When orthorhombic InS (Pnnm) is calculated with DD-RSH-CAM with spin-orbit coupling, the calculated electronic band gap is 2.00 eV. As measured, InS (Pnnm) has a band gap of 1.9 eV (single crystal, 300 K, optical measurements).
We ran HSEsol on Ag3Sn5P6 (I-43m) and found that its calculated electronic band gap is 0.90 eV.
We ran HSE06 on Li2SrCa2Ge2Te4Se2 (R-3m) and found that its calculated electronic band gap is 2.05 eV.
We ran r2SCANh on KPaO3 (R-3c) and found that its calculated electronic band gap is 4.48 eV.
We ran HSE06 on CuAu-ordered GaAlAs2 and found that its calculated electronic band gap is 1.84 eV.
We ran HSE06 on KAcTe2 (R-3m) and found that its calculated electronic band gap is 2.51 eV.
When AlCrMoO6 (P4_2nm) is calculated with r2SCAN+U, the calculated electronic band gap is 1.31 eV.
When Ba4Bi2Cd2O10(O2) (P1) is calculated with r²SCAN, the calculated electronic band gap is 0.65 eV.
We ran G0W0 with spin-orbit coupling on Pt2SeS (P-4m2) and found that its calculated electronic band gap is 1.08 eV.
We ran HSE06 on beta-GeBr4 and found that its calculated electronic band gap is 4.21 eV.
We ran DD-r2SCANH on MgAl3SiP5 (P2_1) and found that its calculated electronic band gap is 2.77 eV.
We ran HSE06+D3 on CuTeCl5 (C2) and found that its calculated electronic band gap is 1.68 eV.
We ran HSE06 on ZnGaAlGeN4 (I-4) and found that its calculated electronic band gap is 3.42 eV.
When B-Ta2O5 (C2/c) is calculated with HSE06, the calculated electronic band gap is 4.73 eV. In the lab, Ta2O5 (Amm2) shows a band gap of 4.0 eV (powder, diffuse reflectance).
When SiTe2 (P21/c) is calculated with G0W0 with spin-orbit coupling, the calculated electronic band gap is 1.80 eV.
We ran HSE06 on CsSiI3 (R3m) and found that its calculated electronic band gap is 0.71 eV.